Simulation summary

DFT (PBEsol) gives ZrTiGe in P-62m, #189 an elastic stiffness c33 of 195.8 GPa, an elastic stiffness c44 of 103.2 GPa, a Hill-averaged Poisson ratio of 0.253, a longitudinal sound speed in the polycrystalline material of 6.192 km/s, a vt (polycrystal) of 3.559 km/s and a ΘD (elastic) of 452.1 K.
hybrid DFT (HSE06) gives Ca3TaNb3N8 in R-3m, #166 an elastic stiffness c33 of 337.2 GPa, an elastic stiffness c44 of 109.6 GPa and a Hill-averaged Poisson ratio of 0.207.
DFT (PBEsol) predicts that ZrRuAl in P-62m, #189 has an elastic stiffness c33 of 206.8 GPa, an elastic stiffness c44 of 74.86 GPa, a Hill-averaged Poisson ratio of 0.345, a longitudinal sound speed in the polycrystalline material of 5.737 km/s, a vt (polycrystal) of 2.794 km/s and a ΘD (elastic) of 365.9 K.
DFT (PBEsol) predicts that CaCo2BP in I4mm, #107 has an elastic stiffness c33 of 87.96 GPa, an elastic stiffness c44 of 81.86 GPa, a Hill-averaged Poisson ratio of 0.174, a longitudinal sound speed in the polycrystalline material of 6.364 km/s, a vt (polycrystal) of 3.998 km/s and a ΘD (elastic) of 557.9 K.
DFT (PBEsol) gives YZr4Ru5 in P4/mmm, #123 an elastic stiffness c33 of 324.8 GPa, an elastic stiffness c44 of 62.60 GPa, a Hill-averaged Poisson ratio of 0.303, a longitudinal sound speed in the polycrystalline material of 5.570 km/s, a vt (polycrystal) of 2.959 km/s and a ΘD (elastic) of 380.6 K.
DFT (PBEsol) gives Na2GaBO4 in I-4 an elastic stiffness c33 of 101.9 GPa, an elastic stiffness c44 of 76.85 GPa, a frequency of the highest optical mode at Γ in the computed cell of 855.8 cm⁻¹, a Hill-averaged Poisson ratio of 0.294, a longitudinal sound speed in the polycrystalline material of 6.725 km/s and a vt (polycrystal) of 3.631 km/s.
DFT (PBEsol) gives Sc4PdCu2Ga in R-3m, #166 an elastic stiffness c33 of 181.0 GPa, an elastic stiffness c44 of 39.89 GPa, a Hill-averaged Poisson ratio of 0.316, a longitudinal sound speed in the polycrystalline material of 5.210 km/s, a vt (polycrystal) of 2.703 km/s and a ΘD (elastic) of 348.9 K.
hybrid DFT (HSE06) predicts that BaMgCu2Si2 in P-3m1, #164 has an elastic stiffness c33 of 117.2 GPa, an elastic stiffness c44 of 37.13 GPa and a Hill-averaged Poisson ratio of 0.228.
DFT (r2SCAN) gives Nb6MoCr in I4/mmm, #139 an elastic stiffness c33 of 281.6 GPa, an elastic stiffness c44 of 21.47 GPa, a Hill-averaged Poisson ratio of 0.416, a longitudinal sound speed in the polycrystalline material of 5.220 km/s, a vt (polycrystal) of 1.979 km/s and a ΘD (elastic) of 260.8 K.
DFT (PBEsol) gives Zr8Sn in I4/mmm an elastic stiffness c33 of 123.3 GPa, an elastic stiffness c44 of 63.42 GPa, a Hill-averaged Poisson ratio of 0.334, a longitudinal sound speed in the polycrystalline material of 4.661 km/s, a vt (polycrystal) of 2.328 km/s and a ΘD (elastic) of 277.6 K.
DFT (PBEsol) predicts that Ta7Mo in R-3m, #166 has an elastic stiffness c33 of 319.9 GPa, an elastic stiffness c44 of 73.09 GPa, a Hill-averaged Poisson ratio of 0.351, a longitudinal sound speed in the polycrystalline material of 4.366 km/s, a vt (polycrystal) of 2.091 km/s and a ΘD (elastic) of 270.6 K.
DFT (PBEsol) predicts that LiRuO3 in R3c, #161 has an elastic stiffness c33 of 260.4 GPa, an elastic stiffness c44 of 105.1 GPa, a Hill-averaged Poisson ratio of 0.269, a longitudinal sound speed in the polycrystalline material of 7.197 km/s, a vt (polycrystal) of 4.045 km/s and a ΘD (elastic) of 633.9 K.
Experimentally, TaSi2 (P6422) has a C33 of 476.7 GPa (at room temperature, by resonant ultrasound spectroscopy), a C44 of 143.7 GPa (resonant ultrasound spectroscopy), a Poisson's ratio of 0.19 (295 K, resonant ultrasound spectroscopy) and a Debye temperature of 552 K (from elastic constants by resonant ultrasound spectroscopy). DFT (PBEsol) gives C40 TaSi2 an elastic stiffness c33 of 488.3 GPa, an elastic stiffness c44 of 140.3 GPa, a Hill-averaged Poisson ratio of 0.197, a longitudinal sound speed in the polycrystalline material of 6.578 km/s, a vt (polycrystal) of 4.040 km/s and a ΘD (elastic) of 546.9 K.
SOGGA gives Ir3Cu in P4/mmm, #123 an elastic stiffness c33 of 397.3 GPa, an elastic stiffness c44 of 203.5 GPa and a Hill-averaged Poisson ratio of 0.269.
DFT (PBEsol) gives FeAl6Si2 in P-62m, #189 an elastic stiffness c33 of 155.7 GPa, an elastic stiffness c44 of 58.00 GPa, a Hill-averaged Poisson ratio of 0.251, a longitudinal sound speed in the polycrystalline material of 7.463 km/s, a vt (polycrystal) of 4.302 km/s and a ΘD (elastic) of 575.1 K.
DFT (PBEsol) gives MgZr3Ti2 in P4/mmm an elastic stiffness c33 of 125.9 GPa, an elastic stiffness c44 of 50.81 GPa, a Hill-averaged Poisson ratio of 0.291, a longitudinal sound speed in the polycrystalline material of 5.057 km/s, a vt (polycrystal) of 2.747 km/s and a ΘD (elastic) of 333.6 K.
DFT (PBEsol) predicts that MgCd4O5 in I-4 has an elastic stiffness c33 of 122.4 GPa, an elastic stiffness c44 of 35.85 GPa, a Hill-averaged Poisson ratio of 0.409, a longitudinal sound speed in the polycrystalline material of 4.760 km/s, a vt (polycrystal) of 1.871 km/s and a ΘD (elastic) of 254.4 K.
DFT (PBEsol) predicts that Cs2MgBr2Cl2 in I4/mmm, #139 has an elastic stiffness c33 of 32.06 GPa, an elastic stiffness c44 of 3.80 GPa, a frequency of the highest optical mode at Γ in the computed cell of 237.1 cm⁻¹, a formation energy referenced to the I4/mmm phases of Cs2MgCl4 and Cs2MgBr4 of -13.54 meV/atom, a Hill-averaged Poisson ratio of 0.308 and a longitudinal sound speed in the polycrystalline material of 2.821 km/s.
DFT (PBEsol) predicts that VNiGa in P6_3/mmc, #194 has an elastic stiffness c33 of 275.5 GPa, an elastic stiffness c44 of 54.64 GPa, a Hill-averaged Poisson ratio of 0.322, a longitudinal sound speed in the polycrystalline material of 5.999 km/s, a vt (polycrystal) of 3.072 km/s and a ΘD (elastic) of 443.3 K.
DFT (PBEsol) gives Ta5CN4 in P-6m2, #187 an elastic stiffness c33 of 848.9 GPa, an elastic stiffness c44 of 223.2 GPa and a Hill-averaged Poisson ratio of 0.222.
DFT (PBEsol) predicts that Ta8Pd in I4/mmm, #139 has an elastic stiffness c33 of 290.5 GPa, an elastic stiffness c44 of 83.48 GPa, a Hill-averaged Poisson ratio of 0.339, a longitudinal sound speed in the polycrystalline material of 4.352 km/s, a vt (polycrystal) of 2.149 km/s and a ΘD (elastic) of 277.7 K.
DFT (PBEsol) gives Y2Pd6In in P-3m1, #164 an elastic stiffness c33 of 152.7 GPa, an elastic stiffness c44 of 8.35 GPa and a Hill-averaged Poisson ratio of 0.419.
DFT (PBEsol) predicts that V3Mo2Rh in P4/mmm has an elastic stiffness c33 of 419.9 GPa, an elastic stiffness c44 of 42.13 GPa, a Hill-averaged Poisson ratio of 0.368, a longitudinal sound speed in the polycrystalline material of 6.131 km/s, a vt (polycrystal) of 2.802 km/s and a ΘD (elastic) of 391.9 K.
hybrid DFT (HSE06) predicts that IrGa4Al in I4/mcm, #140 has an elastic stiffness c33 of 270.2 GPa, an elastic stiffness c44 of 20.19 GPa and a Hill-averaged Poisson ratio of 0.331.
DFT (PBEsol) predicts that Sc4IrCu2Zn in R-3m has an elastic stiffness c33 of 194.2 GPa, an elastic stiffness c44 of 40.14 GPa, a Hill-averaged Poisson ratio of 0.314, a longitudinal sound speed in the polycrystalline material of 4.954 km/s, a vt (polycrystal) of 2.581 km/s and a ΘD (elastic) of 335.6 K.
DFT (r2SCAN) predicts that PdAuAgIn in I-4m2, #119 has an elastic stiffness c33 of 146.1 GPa, an elastic stiffness c44 of 51.04 GPa and a Hill-averaged Poisson ratio of 0.408.
DFT (PBEsol) gives Mg2Al3B10 in P6/mmm, #191 an elastic stiffness c33 of 409.9 GPa, an elastic stiffness c44 of 39.90 GPa and a Hill-averaged Poisson ratio of 0.226.
DFT (PBEsol) predicts that La4SnSe3 in I4/mmm, #139 has an elastic stiffness c33 of 174.0 GPa, an elastic stiffness c44 of 19.45 GPa, a Hill-averaged Poisson ratio of 0.278, a longitudinal sound speed in the polycrystalline material of 4.194 km/s, a vt (polycrystal) of 2.326 km/s and a ΘD (elastic) of 251.0 K.
HSEsol predicts that VNi3 in P6_3/mmc, #194 has an elastic stiffness c33 of 450.6 GPa, an elastic stiffness c44 of 78.29 GPa, a Hill-averaged Poisson ratio of 0.311, a longitudinal sound speed in the polycrystalline material of 6.749 km/s, a vt (polycrystal) of 3.534 km/s and a ΘD (elastic) of 537.8 K.
DFT (PBEsol) gives Zr2CoGa3 in P63/mmc an elastic stiffness c33 of 272.9 GPa, an elastic stiffness c44 of 94.69 GPa, a Hill-averaged Poisson ratio of 0.253, a longitudinal sound speed in the polycrystalline material of 5.682 km/s, a vt (polycrystal) of 3.268 km/s and a ΘD (elastic) of 432.3 K.
DFT (r2SCAN) gives Ti6CoS2 in P-62m, #189 an elastic stiffness c33 of 257.3 GPa, an elastic stiffness c44 of 99.32 GPa, a Hill-averaged Poisson ratio of 0.258, a longitudinal sound speed in the polycrystalline material of 7.267 km/s, a vt (polycrystal) of 4.149 km/s and a ΘD (elastic) of 564.7 K.
DFT (PBEsol) predicts that Ta2Pt in I4/mcm, #140 has an elastic stiffness c33 of 516.1 GPa, an elastic stiffness c44 of 114.0 GPa, a Hill-averaged Poisson ratio of 0.310, a longitudinal sound speed in the polycrystalline material of 4.738 km/s, a vt (polycrystal) of 2.486 km/s and a ΘD (elastic) of 320.1 K.